DFT results

When fluorite-type Al2Cu (Fm-3m) (-2% biaxial strain in the (001) plane) is calculated with PET-OMAD-S (machine-learned potential), the lowest ω_opt(Γ) (< 0 if imaginary) is 265.6 cm^-1. We ran DFT-PBE on BInNP (P3m1, #156) and found that its bulk modulus B is 125 GPa. We ran DFT-PBE on CoNiPd (I4mm, #107) and found that its volume per atom is 12.5 Å3/atom. When C3Ge2Pb5 (I-4m2, #119) (at 3 GPa) is calculated with DFT-PBE, the length of lattice vector a is 3.623 Å, the c is 35.14 Å, the mass density is 8.765 g/cm3, the ⟨dNN⟩ is 2.467 Å and the mean first-shell distance at the Pb site is 2.468 Å. When BaHfPCl (R3m) is calculated with PET-OMat-S (machine-learned potential), the lowest ω_opt(Γ) (< 0 if imaginary) is 83.71 cm^-1. When 39R-SiC (R3m) is calculated with DFT-PBEsol, the length of lattice vector a is 3.081 Å, the c is 98.23 Å, the mass density is 3.216 g/cm3, the ⟨dNN⟩ is 1.886 Å, the shortest Si–X distance (X in the first shell) is 1.885 Å and the longest Si–neighbour distance in the first coordination sphere is 1.895 Å. As measured, SiC (R3m) has a = 3.08, c = 83.1 Å (33R). As measured, SiC (α (hexagonal), P63mc) has a density of 3.21 g/cm³. When SeTe7Zr4 (P3m1, #156) is calculated with PET-OMat-S (machine-learned potential) (remark: doubtful: it includes the strain energy of another functional's geometry), the formation energy is -0.84 eV per atom. We ran DFT-PBEsol on L11 PdPt and found that its density of states within about 0.2 eV of the Fermi energy is 1.841 states/eV per atom, its average band velocity magnitude at EF is 3.521 10⁵ m/s, its direction-averaged ωp is 7.680 eV, its in-plane Drude plasma frequency is 7.868 eV, its free-carrier plasma energy in the c direction is 7.287 eV and its orientation-averaged ρλ product is 4.214 10⁻¹⁶ Ω m². When Cd2MnS2Se (P3m1, #156) is calculated with SevenNet-l3i5 (machine-learned potential) (remark: not the ground state), the C44 is 10.37 GPa. When AlGa2P3 (C222, #21) (+3% biaxial strain in the (010) plane) is calculated with GFN1-xTB (tight binding), the volume per atom is 22.7 Å3/atom. When MoSSe (P-6m2, #187) (-2.4% biaxial strain in the (0001) plane, other dimensions held) is calculated with PBE+D3(BJ), the lowest ω_opt(Γ) (< 0 if imaginary) is 38.76 cm^-1. When MoO5Re (Cc, #9) (-2% biaxial strain in the (100) plane) is calculated with DFT-PBE, the length of lattice vector a is 12.90 Å, the b lattice parameter is 4.770 Å, the c is 5.348 Å, the mass density is 7.457 g/cm3, the ⟨dNN⟩ is 1.887 Å and the shortest Re–X distance (X in the first shell) is 1.851 Å. We ran DFT-PBE on Al2AsSb (P-4m2, #115) (remark: doubtful) and found that its ε(0) is 13.0. When Al4O8Sn (C2/m, #12) is calculated with PBE+D3(BJ), the computed Eg (direct) is 3.670 eV. When In2N5Sc2Y (Immm, #71) (+1.6% biaxial strain in the (001) plane) is calculated with DFT-r2SCAN, the strain energy is 8.028 meV/atom and the ⟨σ∥⟩ (tension positive) is 6.251 GPa. When CrMnO4 (P2_1/m, #11) (+0.8% uniaxial strain along [001]) is calculated with DFT-PBEsol, the longest O–neighbour distance in the first coordination sphere is 1.919 Å and the average lateral strain is -0.421 %. When Mg3Se2S (Imm2) is calculated with DFT-PBE, the mass density is 2.849 g/cm3, the ⟨dNN⟩ is 2.511 Å, the length of lattice vector a is 4.165 Å, the b lattice parameter is 12.50 Å, the c is 5.886 Å and the Mg-site bond length averaged over the 4 nearest neighbours is 2.552 Å. When HfSe4Zr (Pc, #7) (-1% biaxial strain in the (010) plane) is calculated with DFT-PBE, the computed band-gap energy is 0.63 eV. When anti-CdI2-type silver oxide (+1% uniaxial strain along [11-20]) is calculated with DFT-r2SCAN, the volume per atom is 14.2 Å3/atom. Measurements on unstrained Ag2O (Pn-3m) find a volume of 17.98 Å³/atom (diffraction). We ran DFT-r2SCAN on CaF2-type cobalt disilicide and found that its volume per atom is 12.5 Å3/atom. In the lab, it shows a volume of 12.87 Å³/atom (diffraction). When CdMnSe2 (C2/m) (-0.5% biaxial strain in the (010) plane) is calculated with DFT-PBEsol, the volume per atom is 20.7 Å3/atom. We ran DFT-PBE on SiSn (P6_3mc, #186) and found that its formation energy is 0.16 eV per atom. When magnesium indium oxide (I4/mmm, #139) is calculated with DFT-PBE (remark: doubtful), the density of states within about 0.2 eV of the Fermi energy is 0.041 states/eV per atom. We ran DFT-r2SCAN on BaO6PbZr2 (P4/mmm, #123) (+2% uniaxial strain along [100], other dimensions held) and found that its ⟨dNN⟩ is 2.269 Å, its shortest Zr–X distance (X in the first shell) is 2.069 Å and its longest Zr–neighbour distance in the first coordination sphere is 2.134 Å. We ran DFT-PBEsol on manganese silicon nitride (Pna2_1, #33) (spins alternating (001) planes) and found that its maximum site-projected spin moment is 3.548 μ_B and its E − EFM (FM-initialized reference) is -271.5 meV per Mn atom. We ran EAM (force field) on Co3Ni3Pt2 (P-4m2, #115) (+1.6% biaxial strain in the (001) plane) and found that its strain energy is 2.653 meV/atom and its ⟨σ∥⟩ (tension positive) is 2.185 GPa. When Cl6LuY (C2, #5) (-0.5% uniaxial strain along [100]) is calculated with PBE+D3(BJ), the strain energy is 0.048 meV/atom and the uniaxial stress σ (positive in tension) is -0.105 GPa. We ran BLYP on O4SiSn (Cmmm, #65) and found that its volume per atom is 10.5 Å3/atom. When HfO4Sn (P-4m2, #115) is calculated with DFT-HSE06, the computed Eg (direct) is 3.656 eV. We ran PET-MAD-S 1.6 (machine-learned potential) on C5NbTa4 (R-3m, #166) (-1.5% biaxial strain in the (0001) plane) and found that its strain energy is 5.572 meV/atom and its ⟨σ∥⟩ (tension positive) is -5.461 GPa. When NiOsPt2 (P4/mmm, #123) is calculated with DFT-PBEsol, the mass density is 19.42 g/cm3, the ⟨dNN⟩ is 2.675 Å, the length of lattice vector a is 3.783 Å, the c is 3.818 Å and the Os-site bond length averaged over the 12 nearest neighbours is 2.683 Å. When GeN4SnZn2 (Pc, #7) (-0.75% uniaxial strain along [001]) is calculated with DFT-PBE, the length of lattice vector a is 5.406 Å, the b lattice parameter is 6.689 Å, the c is 5.656 Å, the mass density is 6.141 g/cm3, the ⟨dNN⟩ is 1.967 Å and the shortest N–X distance (X in the first shell) is 1.880 Å.